{"compound": "RhCoCuAl3", "space_group": "Amm2", "method": "PET-OMat-S (machine-learned potential)", "volume [A^3/atom]": 12.9}
{"compound": "Cs4SeSO6", "space_group": "P3m1", "method": "PBEsol", "volume [A^3/atom]": 23.8}
{"compound": "Mn2GeO4", "space_group": "Pbam", "method": "r2SCAN", "remark": "not the ground state", "volume [A^3/atom]": 10.3}
{"compound": "tetragonal SrMnNiGe2", "space_group": "I-4m2", "method": "PET-OMat-S (machine-learned potential)", "volume [A^3/atom]": 17.9}
{"compound": "α-SnO", "method": "rev-vdW-DF2", "volume [A^3/atom]": 17.9, "measured": "volume 17.48 Å³/atom (diffraction)"}
{"compound": "tetragonal LiCu3Cl4", "space_group": "I-42m", "method": "SOGGA", "volume [A^3/atom]": 18.7}
{"compound": "monoclinic Nb8NiPt3", "space_group": "C2/m", "method": "MACE-MPA-0 (machine-learned potential)", "volume [A^3/atom]": 16.8}
{"compound": "triclinic ordered BiI2.5Br0.5", "space_group": "P1", "method": "PET-OMAD-S+D3(BJ) (machine-learned potential)", "volume [A^3/atom]": 36.8}
{"compound": "Au2Ag3", "space_group": "C2/m", "method": "EAM (force field)", "volume [A^3/atom]": 16.8}
{"compound": "triclinic KInIBr2", "space_group": "P1", "method": "HISS+SOC", "volume [A^3/atom]": 39.4}
{"compound": "orthorhombic BaSr3Se3Te", "space_group": "Immm", "method": "PET-OMAD-S (machine-learned potential)", "volume [A^3/atom]": 33.0}
{"compound": "monoclinic AgBO2", "space_group": "C2/c", "method": "PET-OMAD-S (machine-learned potential)", "volume [A^3/atom]": 12.1}